r2SCAN+rVV10 predicts that In4Al2B2Sb3As5 (No. 38) (remark: doubtful: it includes the strain energy of another functional's geometry) has an energy of formation of -0.08 eV per atom.
When unstrained LiNbO3 (R-3) is measured, a = 5.212, c = 14.356 Å (diffraction). When unstrained LiNbO3 (R3c) is measured, the density is 4700 kg/m³ (single crystal, trigonal 3m). DFT (PBEsol) predicts that ilmenite-type LN (No. 148) (ε_biax = +1.2% in the (0001) plane) has a lattice constant a of 5.257 Å, a lattice constant c of 14.13 Å, a density of 4.355 g/cm³, a mean distance to the nearest neighbour of 1.948 Å, a shortest distance from O to its first shell of neighbours of 1.892 Å and a longest distance from O to its first shell of neighbours of 2.253 Å.
DFT (PBEsol) gives Pr2CdTiO6 (No. 225) (remark: doubtful) a net moment of 0.40 μB per atom.
MACE-MPA-0 (machine-learned potential) predicts that Sr2ZrPbO6 (No. 123) has a lowest optical phonon at the zone centre (negative if imaginary) of -92.97 cm⁻¹.
DFT (PBE) predicts that Sc2ZrGeO7 (No. 36) has an energy of formation of -2.78 eV per atom.
DFT (r2SCAN) predicts that HAsSe3 (No. 148) has a density of states within about 0.2 eV of the Fermi level of 0.458 states/eV per atom.
PET-OMAD-S (machine-learned potential) predicts that BAl3P2As2 (P3m1) has a shear modulus (Hill average) of 43.95 GPa, a Young's modulus (Hill average) of 112.4 GPa, an elastic constant C11 of 140.2 GPa, an elastic constant C12 of 56.08 GPa, an elastic constant C13 of 45.29 GPa and an elastic constant C33 of 191.2 GPa.
rev-vdW-DF2 gives SiH (No. 164) ((0001) biaxial strain, ε∥ = -3%, ε⊥ = 0) (remark: without LO-TO splitting) a top optical phonon of 2139 cm⁻¹.
PBEsol+SOC predicts that CuAgCl2 (P4/mmm) has a theoretical band gap of 0.00 eV.
Experiment gives unstrained Ag2O (Pn-3m) a band gap of 1.46 eV. HSE03 gives cuprite-type silver(I) oxide (-0.75% [110] uniaxial strain) a theoretical band gap of 0.97 eV.
In the lab, CuO (C2/c) shows a volume of 9.85 Å³/atom (diffraction). DFT-LDA gives copper(II) oxide (No. 129) a volume of 10.5 Å³ per atom.
Experimentally, Si (Fd-3m) has a shear modulus of 68.1 GPa (Voigt average of single-crystal constants), a Young's modulus of 160 GPa (diamond), a C11 of 165.78 GPa (single crystal, 298 K), a C12 of 64 GPa (cubic, single crystal, 298 K), a C44 of 79.6 GPa (single crystal, 298 K, adiabatic) and a Poisson's ratio of 0.23 (substrate). CHGNet 0.3.0 (machine-learned potential) predicts that diamond cubic silicon has a shear modulus (Hill average) of 42.00 GPa, a Young's modulus (Hill average) of 105.0 GPa, an elastic constant C11 of 118.5 GPa, an elastic constant C12 of 45.87 GPa, an elastic constant C44 of 46.30 GPa and a Poisson's ratio (Hill average) of 0.250.
PET-OMAD-S (machine-learned potential) gives PtGeSeTe (No. 123) an energy of formation of -0.14 eV per atom.
SevenNet-0 (machine-learned potential) predicts that LiBiO2 (No. 166) has a lowest optical phonon at the zone centre (negative if imaginary) of -169.6 cm⁻¹.
PET-OMat-S (machine-learned potential) gives IrIn (Pm-3m) (+3% biaxial strain in the (001) plane, other dimensions held) an energy relative to the unstrained cell of 30.78 meV/atom and a mean in-plane stress, positive in tension of 9.029 GPa.
MACE-MPA-0 (machine-learned potential) predicts that ordered Ge0.5Si0.5O2 (No. 20) (ε_biax = -1% in the (010) plane) has a volume of 15.4 Å³ per atom.